DFT results

At the HSE06@PBE level, orthorhombic CsPbBr3 (Pnma) (-1% biaxial strain in the (010) plane) shows a theoretical band-gap energy of 3.59 eV.
According to GGA-PBEsol, monoclinic K2BaPb2Te4 (C2/m, #12) has a theoretical band-gap energy of 0.68 eV.
According to LDA, cubic NiCu (Pm-3m, #221) has a theoretical band-gap energy of 0.00 eV.
According to r²SCAN, Sc5CN4 (I4/m) has a theoretical band-gap energy of 0.00 eV.
At the HSEsol level, monoclinic NiWO4 (P2/c, #13) (↑↑↓↓ spin order) shows a theoretical band-gap energy of 3.61 eV. In the lab, NiWO4 (P2/c) shows an optical gap of 3.0 eV (from a Tauc plot that assumes an indirect gap, at room temperature, by optical absorption, on a platelet of compacted powder).
According to r2SCAN+D3(BJ), In6Te2Se3S (P3m1) has a theoretical band-gap energy of 0.62 eV.
At the SOGGA level, rhombohedral BaSnScNbO6 (R3m, #160) shows a theoretical band-gap energy of 1.98 eV.
At the GW (G₀W₀@r2SCAN) level, a free-standing 2D crystal of GaB3N2P2 (+1% in-plane uniaxial strain perpendicular to the shortest lattice vector) shows a theoretical band-gap energy of 3.29 eV.
At the GGA-PBEsol level, orthorhombic Mg8SeTe7 (Pmm2, #25) (under uniaxial strain of +4.5% in the [010] direction, other dimensions fixed) shows a theoretical band-gap energy of 1.87 eV.
At the MS-B86bl level, tetragonal LaAgSbF (P4/nmm, #129) ([001] axis strained uniaxially by -2%) shows a theoretical band-gap energy of 0.00 eV.
According to HSE, monoclinic Sr2ZrPbO6 (P2_1/c, #14) has a theoretical band-gap energy of 3.75 eV.
According to r²SCAN, orthorhombic Ca2C3 (Pnnm, #58) has a theoretical band-gap energy of 1.80 eV.
According to LDA, orthorhombic C8H6Cl2N2 (Pca2_1, #29) has a theoretical band-gap energy of 3.02 eV. Experiment gives C8H6Cl2N2 (Pca21) an optical gap of 3.8 eV (single crystal, along b, 294 K, polarized transmittance).
At the HSE level, tetragonal CdPb4Se5 (I4/mmm, #139) ((110) plane strained biaxially by +1%) shows a theoretical band-gap energy of 0.88 eV.
At the BEEF-vdW level, rhombohedral Mg4PdAu2 (R-3m, #166) shows a theoretical band-gap energy of 0.00 eV.
According to rVV10, rhombohedral Ge3Bi2Te6 (R3m, #160) ([11-20] axis strained uniaxially by +0.75%) has a theoretical band-gap energy of 0.00 eV. Experiment gives unstrained Ge3Bi2Te6 (R-3m) a band gap of 0.24 eV (0 K, intrinsic conductivity against temperature).
At the WC level, ScHfTi2N4 (P2/m) shows a theoretical band-gap energy of 0.00 eV.
At the OFR2 level, HfZrTi2Pd4Cu4Ga4 (I-42m) (at 5 GPa) shows a theoretical band-gap energy of 0.00 eV.
According to optB86b-vdW, trigonal NiPb4 (P3_121, #152) has a theoretical band-gap energy of 0.00 eV.
According to r²SCAN, orthorhombic Ti2AuAg (Pmm2, #25) has a theoretical band-gap energy of 0.00 eV.
At the optB86b-vdW level, cubic NiSe2 (Pa-3, #205) shows a theoretical band-gap energy of 0.00 eV.
According to HSE, MnNiV2O7 (C2) (-3% uniaxial strain along [001]) (remark: not the ground state; doubtful: it relaxed to a cell whose proportions differ from the given one's by over 8%) has a theoretical band-gap energy of 3.16 eV.
According to r²SCAN, ScPt5In2 (I4/mmm) (+0.75% biaxial strain in the (001) plane) has a theoretical band-gap energy of 0.00 eV.
At the HSE level, cubic Y2Si2O7 (Fd-3m, #227) ([110] axis strained uniaxially by -0.5%) shows a theoretical band-gap energy of 6.67 eV.